Calculated properties

PBE predicts that ordered Zr0.5Ti0.5O2 (P2/c, no. 13) has a highest phonon frequency at q = 0 for the cell used in the calculation of 779.6 cm-1. PBE gives the (101) surface of IrCoSi4 (P4/mmm) (6.4 Å film) an average distance from each atom to its closest neighbor of 2.310 angstrom, a film thickness (nucleus to nucleus) of 4.589 angstrom and a closest atom–atom distance of 2.252 angstrom. r2SCAN predicts that CuHfInO4 (Imma, no. 74) has an electron effective mass m* of 0.53 m_e. PW91 predicts that Pb5SSe2Te2 (R3m, no. 160) (remark: doubtful: it includes the strain energy of another functional's geometry) has an enthalpy of formation of -0.53 eV/atom. LDA+U predicts that a sheet of rhombohedral Cl3Cr (R-3, no. 148) (thickness of 2 layers) has a magnetization M of 0.75 μ_B/atom. PBE+D3(BJ) gives a neutral S-site vacancy (VS) (site 2 of 3) in ordered HfS1.5Se0.5 (P3m1, no. 156) (cell size N_atoms = 24) (remark: doubtful: the moment doesn't fit the electron count, so bands are partly filled on this k-mesh) a M_tot per cell of 1.124 μ_B and a max. atomic spin moment ms of 0.125 μ_B. r2SCAN predicts that ordered Sn0.5Si0.5O2 (Fmmm, no. 69) has an enthalpy of formation of -2.15 eV/atom. PBEsol gives a neutral O-site vacancy (VO) (site 4 of 4) in Ba2Cu2LaO7Tl (Pmm2, no. 25) (cell size N_atoms = 26) an avg. 1NN radial relaxation around the defect (+ outward, − inward) of 0.132 angstrom and a max. displacement of host atoms of 0.647 angstrom. PET-OMAD-S+D3(BJ) (machine-learned potential) predicts that YLuCl6 (C2) has an enthalpy of formation of -2.24 eV/atom. PBEsol predicts that KSe2Ti (R3m, no. 160) has an enthalpy of formation of -1.20 eV/atom. PBE0@PBE gives a sheet of CdCl2 (R-3m) (3 layers) an E_vac − E_CBM of 3.62 eV. PBEsol predicts that N6Ti5V (C2/m, no. 12) has a calculated bandgap energy of 0.00 eV. rev-vdW-DF2 predicts that Sn3Ge5S4Se4 (Pm) has an enthalpy of formation of -0.39 eV/atom. PBEsol gives a (0001)-oriented surface of 4H-Ag (P6_3/mmc, no. 194) (d_slab = 16.3 Å) (remark: doubtful: the k-mesh, or the interpolation on it, may be too coarse) a work function of 4.67 eV. In experiments on Ag (Fm-3m), the work function is 4.74 eV. LDA predicts that a (001)-oriented surface of α-F2Pb (Pnma, no. 62) (d_slab = 3.8 Å) has an ionization potential (IP) of 6.64 eV. SevenNet-0+D3(BJ) (machine-learned potential) gives Na2BaSi4 (Ima2) an enthalpy of formation of -0.21 eV/atom. PBE gives a neutral Cr-on-Mo antisite (site 1 of 2) in Mo3CrN4 (P-6m2) (32-atom cell, from the pure elements) (remark: doubtful) a formation energy of -0.06 eV. PBEsol+D3(BJ) predicts that C2GePb3 (P3m1, no. 156) has a density of electronic states g(E) within roughly 0.2 eV on either side of the Fermi level of 0.221 states/eV per atom. rev-vdW-DF2 gives Si substituting for B (site 2 of 8) in B12GeC2 (Cm) (1 in 24) (remark: doubtful) a M_tot per cell of 0.210 μ_B and a max. atomic spin moment ms of 0.040 μ_B. r2SCAN gives a (11-20)-oriented surface of N2NbZr (P-6m2, no. 187) (d_slab = 6.1 Å) a surface energy of 2.45 J/m². PBEsol gives Ga substituting for Si in ZrCuSiAs (P4/nmm) (25% Ga) a density of electronic states g(E) within roughly 0.4 eV on either side of the Fermi level of 0.213 states/eV per atom. PBEsol gives substitutional Ba on the Y site (BaY) (site 2 of 2) in InN4ScY2 (Cm, no. 8) (25% Ba substitution) a M_tot per cell of 1 μ_B and a max. atomic spin moment ms of 0.271 μ_B. PBE gives a (101)-oriented surface of As2Fe2Sr (I4/mmm, no. 139) (d_slab = 3.8 Å) a max. atomic spin moment ms of 1.970 μ_B. PBEsol gives AlB2-type Si2Y a volume of 18.6 Å^3/atom. Measurements on it find a volume of 17.53 Å³/atom (diffraction). optB86b-vdW predicts that Ba2N (R-3m, no. 166) (remark: doubtful: it includes the strain energy of another functional's geometry) has an enthalpy of formation of -0.62 eV/atom. PBE predicts that Cd3Na (Fm-3m, no. 225) has a lattice parameter a of 7.179 angstrom, a density ρ of 6.467 g/cm³, an average distance from each atom to its closest neighbor of 3.109 angstrom and a mean nearest-neighbour (NN) distance of cadmium for a coordination number of 8 of 3.109 angstrom. MACE-MPA-0 (machine-learned potential) gives RuNiSi4 (P4/mmm) (remark: doubtful: it relaxed to a cell whose proportions differ from the given one's by over 8%) a modulus of rigidity (Hill average) of 27.01 GPa, a Young's modulus E in the Hill approximation of 76.89 GPa, an elastic stiffness coefficient c11 of 226.7 GPa, an elastic stiffness coefficient c12 of 122.0 GPa, an elastic stiffness coefficient c13 of 151.0 GPa and an elastic stiffness coefficient c33 of 207.1 GPa. PBE gives neutral antisite S on the Ga sublattice (SGa) in a sheet of GaS (cell size N_atoms = 36) (remark: doubtful) an E_vac − E_CBM of 5.68 eV. WC predicts that a sheet of HfSeTe has a work function of 4.83 eV. PBE gives a (010)-oriented surface of ordered Hf0.5Ti0.5S2 (Pc, no. 7) (d_slab = 12.4 Å) an E_vac − E_CBM of 5.19 eV. r2SCAN predicts that CsRbPtCl6 (F-43m) has an electron effective mass m* of 0.96 m_e. LDA gives a sheet of S3Se3TiZr2 (R3, no. 146) (thickness of 2 layers) (remark: doubtful) an E_vac − E_CBM of 5.77 eV.